First-principles data

Q: What does rVV10 give for C2Cl4N3P [Cmcm, #63] (biaxial ε_∥ = +1%, (001) plane)?
A: The harmonic mean of the directional hole effective masses is 1.819 m0, the strain energy E_s is 0.473 meV/atom and the average in-plane stress (tensile positive) is 0.381 GPa.

Q: What does r2SCAN+D3(BJ) give for Mo3S2Se3Te [Cm, #8]?
A: The harmonic mean of the directional hole effective masses is 0.890 m0.

Task: estimate the EAM (force field) result for hcp Fe.
Answer: V/N 12.3 Å3/atom
Experiment gives Fe (Im-3m) a volume of 11.70 Å³/atom (8 K, diffraction).

Q: What does optB88-vdW give for GeTaY [P4/nmm, #129] (remark: doubtful: the average over energy may be far from the value at the Fermi level itself, and can even change the other way)?
A: The electronic density of states near the Fermi level (within about 0.2 eV) is 0.986 states/eV per atom.

Task: estimate the PBEsol0 result for CdI2-type NiO2.
Answer: calculated band gap 3.47 eV

Task: estimate the EAM (force field) result for AgPd2 [I4/mmm, #139].
Answer: modulus of rigidity (Hill average) 41.00 GPa, Young's modulus (Voigt–Reuss–Hill average) 112.9 GPa, c11 236.3 GPa, c12 101.9 GPa, c13 133.8 GPa and c33 173.2 GPa

Task: estimate the r2SCAN+D3(BJ) result for HfSTe7Zr3 [P3m1, #156] (P = 6 GPa).
Answer: cell parameter a 3.789 Å, c-axis lattice parameter 24.87 Å, mass density 7.398 g/cc, average nearest-neighbour interatomic distance 2.789 Å, min. S–1NN distance 2.539 Å and longest center-to-vertex distance in the S coordination polyhedron 2.539 Å

Task: estimate the PBEsol result for Rb2Sb2Se3Te [P1, #1].
Answer: electron effective mass 0.40 m0